Benchmark for PbCo2(HPO3)3 (R3m)

Volume: measured: 11.55 Å³/atom (293 K, diffraction) | calculated: r²SCAN+U 11.59 Å³/atom